With HSE, we obtain for YInS2 [R-3m, rhombohedral] a theoretical Eg of 1.50 eV.

Calculations on Ca7TlIn2N2 [Cmmm, orthorhombic] with r2SCAN+rVV10 yield a degree of current spin polarization (negative when minority-spin dominated) of 0.0 %, a vF (rms) of 4.67 10⁵ m/s, a min. plasma freq. over all directions of 2.23 eV, a product of bulk resistivity and electron mean free path of 22.9 10⁻¹⁶ Ω m², a minimum ρλ over the transport axes of 14.3 10⁻¹⁶ Ω m² and a ρλ figure of merit along the least favorable axis of 45.8 10⁻¹⁶ Ω m².

With r2SCAN+rVV10, from the optical spectrum, we obtain for NeHfCl3 [P6_3/mmc, hexagonal] a conduction-electron plasma energy of 2.61 eV.

With GGA-PBEsol, we obtain for Ta2MoOs [Fm-3m, cubic] an electrical resistivity anisotropy ratio (max/min) of 1.00, a minimum eigenvalue of the electron-phonon resistivity tensor ρe-ph at 300 K of 7.32 μΩ·cm, a ρ(300 K) for 8 nm × 8 nm wire of 26.7 μΩ·cm, a Drude scattering time τ at 300 K of 31.8 fs, a ħω_p (PBEsol) of 4.59 eV and a resistivity due to phonon scattering at 77 K, calculated with Ziman's formula of 0.94 μΩ·cm.

Calculations on NiAs-type BaO [P63/mmc] with a calculation of effective masses (r2SCAN on HSE06's structure, without spin-orbit coupling) yield an average effective mass of holes of 1.665 m0, an electron density-of-states effective mass of 0.581 m0, an effective electron mass mn* in the direction of lowest mass of 0.379 m0, a heaviest principal electron mass of 0.688 m0, an energy separation to the next conduction band at the CBM of 1.85 eV and a DOS effective mass md* for holes of 2.578 m0. Measurements on BaO (phase not stated) find an electron mass of 0.86 m_e (500 to 700 K, polaron, Hall mobility).

With r²SCAN, we obtain for Sr2HfTiN4 [P4mm, tetragonal] a theoretical Eg of 1.32 eV.

Calculations on BeSn2OF4 [P-1, triclinic] with r2SCAN+rVV10 with independent particles and HSE06's gap, at 589 nm yield a birefringence Δn at 589 nm for a photon energy below the direct gap of 0.085 and a refractive index n at 589 nm (below the direct band gap) of 1.96.

With rev-vdW-DF2, we obtain for Tl2BrF [I4/mcm, tetragonal] a density of 7.59 g/cm3 and a ΔE vs. competing phases of 38 meV per atom.

Calculations on V2O5 [C2/c] with derived from perturbation theory for the dielectric response (r2SCAN) yield a maximum refractive index n over all polarization directions of 3.10 and a largest principal Born effective charge of V of 8.49 e.

Calculations on RbAu [Cmcm] (wavelength: 633, thickness: 10) with GGA-PBEsol (remark: only rough, in a semimetal) yield a second-largest principal plasma energy ħω_p as a fraction of the largest of 0.74.

Calculations on Cs3Cl2 [R-3m, rhombohedral] with rev-vdW-DF2 yield a volume of 53.6 Å³ per atom.

With r²SCAN, we obtain for BaTeO3 [Ama2, orthorhombic] a net magnetization of 0.00 μ_B/atom.

Calculations on LaY [Pmmn, orthorhombic] with r²SCAN yield a net magnetization of 0.00 μ_B/atom.

Calculations on Cs2LiGaF6 [R3m, rhombohedral] with HSE yield a theoretical Eg of 8.28 eV.

With DD-r2SCANH with spin-orbit coupling, we obtain for KPb2Br5 [I4/mcm, tetragonal] a theoretical Eg of 3.91 eV. When KPb2Br5 (monoclinic, P21/c) is measured, the optical gap is 3.46 eV (optical absorption edge).

Calculations on YZnSi [P6_3/mmc, hexagonal] with r2SCAN, for the best-conducting or the mean polarisation yield a lowest plasmon energy ħω_p (highest-conductivity or averaged polarization) of 14.93 eV.